compound  space group  case  lab value  functional  remark  result
Ir$_6$FeNb  #187  -  -  GAM  not the ground state  D(E) averaged from about 0.4 eV below to about 0.4 eV above E$_F$ 0.786 states/eV per atom; spin polarization ratio near the Fermi energy 19.97 %; largest local spin magnetic moment μ$_{spin}$ 3.175 μB
Cu2GaAlS4  I-42m  -  -  N12-SX  -  calculated minimum direct band gap 2.271 eV
As$_4$Te$_5$  #11  -  -  HSE06+D3(BJ)  -  volume per atom 29.9 Å³/atom
VCsOBrCl$_3$  #1  (100) plane strained biaxially by +2%  -  r²SCAN  -  lattice parameter a 5.310 angstrom; unit-cell parameter b 6.420 angstrom; c-axis lattice parameter 7.178 angstrom; mass per unit volume 3.093 g/cc; mean nearest-neighbour (NN) spacing 2.273 angstrom; shortest Cl–neighbor distance in the first coordination shell 2.254 angstrom
Ga$_8$TeSe$_7$  #156  under uniaxial strain of +1.5% in the [11$\bar{2}$0] direction  -  B3LYP+SOC  -  calculated bandgap energy 1.37 eV
L12 Ir$_3$V  -  under uniaxial strain of +3% in the [001] direction  unstrained Ir3V (Pm-3m): volume = 13.83 Å³/atom (diffraction)  optB88-vdW  -  volume per atom 14.3 Å³/atom
NaSe$_3$  #44  -  -  PBEsol  -  lowest ω$_{opt}$(Γ) (< 0 if imaginary) 63.13 cm-1
Nb$_2$PdTe$_6$  #12  -  -  vdW-DF3-opt2  -  volume per atom 26.9 Å³/atom
La2InCuSi2  P-6m2  -  -  HSE06  -  D(E) averaged from about 0.2 eV below to about 0.2 eV above E$_F$ 0.449 states/eV per atom; shear modulus (VRH average) 48.16 GPa; Hill-averaged Young's modulus 119.2 GPa; c$_{11}$ 157.7 GPa; c$_{12}$ 64.14 GPa; c$_{13}$ 39.05 GPa
Sr2ZrTiN4  P4mm  -  -  SevenNet-l3i5 (machine-learned potential)  -  volume per atom 16.0 Å³/atom
Al$_3$FeTiZr  #160  -  -  EAM (force field)  doubtful: it relaxed to a cell whose proportions differ from the given one's by over 8%  volume per atom 16.4 Å³/atom
SnHfO$_4$  #11  -  -  HSE06  -  calculated bandgap energy 4.40 eV
Sc3ZnAl2  P4/mmm  +3% biaxial strain in the (110) plane  -  MACE-MPA-0 (machine-learned potential)  -  lowest ω$_{opt}$(Γ) (< 0 if imaginary) 97.56 cm-1
ZrW2S5Se  Cm  -  -  SCAN+rVV10  -  calculated bandgap energy 0.00 eV
Ba2SrZn2  P-3m1  -  -  HISS+SOC  -  D(E) averaged from about 0.2 eV below to about 0.2 eV above E$_F$ 0.998 states/eV per atom
Cs2K2Mg4SbP3  I4mm  -  -  mTASK  -  conduction-band effective mass 0.45 m₀